CuNaB₂Te₄ [I422, #97], at p = 2 GPa; PET-MAD-S 1.6 (machine-learned potential); volume: 21.3 Å³ per atom
Al₃Zr₃Y₂ [Amm2, #38]; SevenNet-0 (machine-learned potential); lowest optical phonon at the zone centre (negative if imaginary): 57.12 cm⁻¹
zirconium monosilicide [Fm3̄m, #225], fixed ZrAs cell; DFT-PBEsol; density of states within about 0.2 eV of the Fermi level: 0.254 states/eV per atom; mean Fermi velocity: 4.345 10⁵ m/s; shear modulus (Hill average): 45.28 GPa; Young's modulus (Hill average): 118.6 GPa; elastic constant C11: 250.1 GPa; elastic constant C12: 31.13 GPa
cubic double perovskite cesium silver antimony iodide; DFT-PBE; formation energy: -0.95 eV per atom
HfSiSe [P4/nmm]; PBE+D3(BJ); density: 8.938 g/cm³; mean distance to the nearest neighbour: 2.664 Å; lattice constant a: 3.576 Å; lattice constant c: 8.297 Å; mean distance from the Se site to its 4 nearest neighbours: 2.731 Å [experiment: density 8.65 g/cm³ (tetragonal, X-ray density), a = 3.63, c = 8.32 Å (tetragonal)]
AlGaInN₃ [P3m1, #156], +1.5% (112̄0) biaxial strain; DFT-PBE; energy relative to the unstrained cell: 6.122 meV/atom; mean in-plane stress, positive in tension: 6.277 GPa
VAg₂F₅ [C2/c, #15]; PBE+U; largest spin moment on one atom: 1.900 μB
ordered Hf₀.₅Zr₀.₅N [C2/m, #12], uniaxial [010] strain of -3.6%; DFT-PBE; lattice constant a: 10.33 Å; lattice constant b: 3.267 Å; lattice constant c: 5.656 Å; density: 10.52 g/cm³; mean distance to the nearest neighbour: 2.241 Å; shortest distance from Zr to its first shell of neighbours: 2.259 Å
Zn3SnTe4 [P4/mmm]; DFT-PBE; formation energy: -0.17 eV per atom
ordered In₀.₂₅Ga₀.₂₅Al₀.₅N [P4̄2m, #111]; DFT (LDA); formation energy: -1.08 eV per atom
cubic calcium titanate [Pm3̄m, #221], at p = 1.5 GPa; GW (G₀W₀@PBE); calculated band gap: 3.41 eV [experiment: CaTiO3 (orthorhombic, Pnma) at ambient pressure: band gap 3.6 eV]
ordered Hf₀.₅Ti₀.₅Si₂ [Amm2, #38]; DFT-PBE; lattice constant a: 3.616 Å; lattice constant b: 3.612 Å; lattice constant c: 14.13 Å; density: 6.093 g/cm³; mean distance to the nearest neighbour: 2.537 Å; shortest distance from Ti to its first shell of neighbours: 2.615 Å
TiO2 [P42/nmc], on the lattice of ZrO2; WC; calculated band gap: 1.67 eV [experiment: unstrained TiO2 (anatase, I41/amd): band gap 3.29 eV]
MoW₆ [Fmmm, #69], uniaxial [010] strain of +1.5%; DFT-PBE; density of states within about 0.2 eV of the Fermi level: 0.469 states/eV per atom
ReMoS2Se2 [P3m1]; SCAN (remark: doubtful: it includes the strain energy of another functional's geometry); formation energy: -0.48 eV per atom
Cd₂PbSeTe₂ [Cm, #8]; DFT-r2SCAN; mean electron effective mass: 0.34 electron masses
SnO [Pmn21]; PBEsol+D3(BJ) (remark: doubtful: it relaxed to a cell whose proportions differ from the given one's by over 8%); volume: 16.3 Å³ per atom [experiment: SnO (P4/nmm): volume 17.48 Å³/atom (diffraction)]
TiAgS₂ [R3m, #160], fixed AgZrS₂ cell; DFT-PBE; mean Fermi velocity: 2.190 10⁵ m/s; largest spin moment on one atom: 0.654 μB
PbCsBr₂I [P4/mmm, #123], uniaxial [110] strain of -0.8%; PET-MAD-S 1.6 (machine-learned potential); energy relative to the unstrained cell: 0.184 meV/atom; uniaxial stress, positive in tension: -0.160 GPa
Ga₆Mn₉La₂Tm [P6/mmm, #191]; DFT-PBE; lattice constant a: 9.225 Å; lattice constant c: 4.201 Å
AlAg [Pmmn, #59]; DFT-PBE; lowest optical phonon at the zone centre (negative if imaginary): 91.18 cm⁻¹
BiIn₇Au₄ [Amm2, #38], +2.4% (100) biaxial strain; optB88-vdW; density of states within about 0.4 eV of the Fermi level: 0.376 states/eV per atom
A-type Y2O3 [P-3m1]; DFT-PBE; lowest optical phonon at the zone centre (negative if imaginary): 133.2 cm⁻¹; mean electronic relative permittivity: 4.426 [experiment: Y2O3 (Ia-3): electronic permittivity 3.7 (from n squared)]
As₂SeS₂, nanosheet, -1% equibiaxial in-plane strain; DFT-PBE; hole mass (harmonic mean over directions): 0.809 m_e; energy relative to the unstrained cell: 0.858 meV/atom; mean in-plane stress, positive in tension: -0.234 N/m